r2SCANh run on Ba2TiZrO6 (space group P4/mmm) finished: calculated band gap = 3.4 eV; vs expt.: Ba2TiZrO6 (alloy, Pm-3m): band gap 3.3 eV (diffuse reflectance)
PBE run on BaCuRuAs2 (space group I-4m2), +1% uniaxial strain along [001] finished: calculated band gap = 0.0 eV
PBEsol run on monoclinic Sn2Ge5Si (space group Pm, #6), +3% strain applied along the [100] axis finished: calculated band gap = 0.0 eV
PBEsol run on orthorhombic iron nickel boride FeNiB2 (space group Amm2, #38), -1% strain applied along the [010] axis finished: calculated band gap = 0.0 eV
PW91 run on monoclinic WSiC2 (space group Pm, #6), +1% strain applied along the [010] axis finished: calculated band gap = 0.0 eV
PBE run on rhombohedral manganese sulfide (MnS) (space group R-3m, #166) finished: calculated band gap = 0.7 eV
HSE06@PBE run on orthorhombic magnesium cadmium zinc telluride Mg2Cd3ZnTe6 (space group C222, #21), +1% strain applied along the [100] axis finished: calculated band gap = 2.0 eV
r2SCAN run on monoclinic tantalum niobium carbide TaNbC2 (space group Cm, #8), +1% [001] uniaxial strain, lateral dimensions fixed finished: calculated band gap = 0.0 eV
PBEsol run on hexagonal Na6PBi (space group P-6m2, #187) finished: calculated band gap = 0.0 eV
PBEsol run on WO3 (space group P-421m), +1.5% uniaxial strain along [110] finished: calculated band gap = 1.3 eV; vs expt.: unstrained WO3 (P21/c): band gap 2.72 eV
HSE06@PBE run on monoclinic KNaH2Te2 (space group Pm, #6) finished: calculated band gap = 2.9 eV
PBE0 run on ScInGa2O6 (space group R3), +1.5% biaxial strain in the (0001) plane finished: calculated band gap = 5.0 eV